Simulation summary

crystal  space group  case  measured  theory  remark  result
Hf₂In₂C  R3̄m  -  -  r²SCAN+SOC  -  density of states N(E) averaged over approximately E_F ± 0.2 eV 0.331 states/eV per atom
MoReGaC  P3̄m1  -  -  PET-OMat-S (machine-learned potential)  without LO-TO splitting  ω_max(Γ) 604 1/cm
Ag₉Cu  P4/m  +3% biaxial strain in the (100) plane  -  hybrid DFT (HSE06)  -  density of states N(E) averaged over approximately E_F ± 0.2 eV 0.216 states/eV per atom
TiW₂NiSi₄  Pm  +2.4% uniaxial strain along [010], other dimensions held  -  DFT (r2SCAN)  -  ⟨d_NN⟩ 2.408 Å; shortest Ti–X distance (X in the first shell) 2.547 Å; longest Ti–neighbour distance in the first coordination sphere 2.748 Å
TiHf₂S₆  P3̄1m  -  -  PET-OMat-S (machine-learned potential)  doubtful: it includes the strain energy of another functional's geometry  E_form -1.5 eV atom⁻¹
FrAg₂CuSe₂  C2/m  -  -  DFT (PBEsol)  -  polycrystalline transverse sound velocity 1.172 km/s; Debye temperature from elastic wave velocities 122.3 K
CO₂-III  Cmce  -  -  RPA@r²SCAN  -  E_form -1.4 eV atom⁻¹
Hg₃Bi₂S₂Cl₈  C2/m  -  volume 26.40 Å³/atom (293 K, diffraction)  rev-vdW-DF2  -  atomic volume 27 A^3/atom
LaZn₃Al  I4mm  +0.8% uniaxial strain along [110]  -  DFT (r2SCAN)  -  density of states N(E) averaged over approximately E_F ± 0.2 eV 0.398 states/eV per atom; strain energy 0.373 meV atom⁻¹; uniaxial stress (+ tensile, − compressive) 0.783 GPa
YTaBi₂O₈  Cmmm  -  -  hybrid DFT (HSE06)  -  theoretical electronic band gap 0.0 eV
CS₁₄  R3̄m  at 1.5 GPa  -  PET-OMat-S+D3(BJ) (machine-learned potential)  without LO-TO splitting  ω_max(Γ) 1517 1/cm
ordered Sn₀.₅Ge₀.₅O₂  Cmmm  +2.4% biaxial strain in the (100) plane, other dimensions held  -  DFT (r2SCAN)  -  m_e* 0.19 mₑ
CsCl-type RhIn  Pm3̄m  +1.5% uniaxial strain along [111]  -  PBEsol+SOC  -  density of states N(E) averaged over approximately E_F ± 0.2 eV 0.630 states/eV per atom; avg. Fermi velocity v_F 3.744 10⁵ m/s
V₅W₃Pd₄  Imm2  -  -  DFT (PBEsol)  without LO-TO splitting  ω_max(Γ) 300 1/cm
Nb₄Zn₃  P6/mmm  -  -  hybrid DFT (HSE06)  without LO-TO splitting  ω_max(Γ) 309 1/cm
Ga₄BPAs₄  Imm2  -  -  GFN1-xTB (tight binding)  -  frequency of the lowest Γ-point optical mode (negative values denote imaginary frequencies) 43.94 1/cm
zinc blende ZnPo  -  -  -  PET-MAD-S 1.6 (machine-learned potential)  without LO-TO splitting  ω_max(Γ) 160 1/cm
SiHBr3  P63  at 2 GPa  -  PET-OMAD-S+D3(BJ) (machine-learned potential)  without LO-TO splitting  ω_max(Γ) 2262 1/cm
Li₃La₃Pd₂PtSi₃  Imm2  -  -  DFT (r2SCAN)  -  m_e* 0.28 mₑ
Ti₂HfMoC₄  C2/m  +0.75% biaxial strain in the (001) plane  -  CHGNet 0.3.0 (machine-learned potential)  -  strain energy 1.499 meV atom⁻¹; mean biaxial stress (tension positive) 2.922 GPa
K₂TeF₂Cl₄  I4/mmm  -  -  hybrid DFT (HSE06)  -  m_e* 0.82 mₑ
Nb₅Mn  P4/mmm  -1% uniaxial strain along [100]  -  DFT (r2SCAN)  -  unit-cell parameter c 9.845 Å; calculated density 8.622 g/cc; ⟨d_NN⟩ 2.757 Å; shortest Mn–X distance (X in the first shell) 2.701 Å; longest Mn–neighbour distance in the first coordination sphere 2.701 Å; mean transverse normal strain 0.357 %
C₈H₇BrS₂  P1̄  -  -  r²SCAN+D3(BJ)-ATM  -  hole conductivity effective mass (directional harmonic mean) 2.131 mₑ
RuCo₂AlC  P4/mmm  -  -  DFT (PBEsol)  -  orbital part of the moment on the most strongly magnetic element -0.004 μB; polycrystalline Poisson's ratio ν (Hill average) 0.271; speed of sound (longitudinal, polycrystalline) 7.499 km/s; polycrystalline transverse sound velocity 4.200 km/s; Debye temperature from elastic wave velocities 628.6 K
ordered FeSi₀.₅Ge₀.₅  P2₁  -  FeSi0.5Ge0.5 (alloy, P213): saturation moment per atom 0.1 μB (polycrystal, spontaneous moment)  v2-sregTM  -  magnetic moment 0.5 Bohr magnetons per atom
Hf₃Zr₃FeBi₂  P6̄2m  -  -  PBEsol+DMFT  -  largest persistent d-electron local moment in the paramagnet 0.400 μB; highest instantaneous on-site magnetic moment of the d electrons 1.791 μB; mass enhancement factor 1.133
BaZn₂P₂  P3̄m1  -  -  PET-OMAD-S (machine-learned potential)  -  E_form -0.7 eV atom⁻¹
MnTiF₆  P1̄  -3% biaxial strain in the (010) plane, other dimensions held  -  DFT (PBEsol)  -  largest local magnetic moment (spin contribution) 4.242 μB; strain energy 5.000 meV atom⁻¹; mean biaxial stress (tension positive) -2.040 GPa
MgGeN₂  R3̄m  +0.5% uniaxial strain along [1-100]  MgGeN2 (Pna21): band gap 4.28 eV (film, optical transmittance)  hybrid DFT (HSE06)  -  theoretical electronic band gap 3.8 eV
Ba₂SrTa₂O₈  R3̄m  -  -  DFT (r2SCAN)  -  m_e* 0.44 mₑ
Cd₃Zn₃Se₅Te  P3m1  -  -  BLYP  doubtful: it includes the strain energy of another functional's geometry  E_form -0.6 eV atom⁻¹
LaYO₂Te  I4mm  -2.4% biaxial strain in the (001) plane  -  DFT (r2SCAN)  -  atomic volume 20 A^3/atom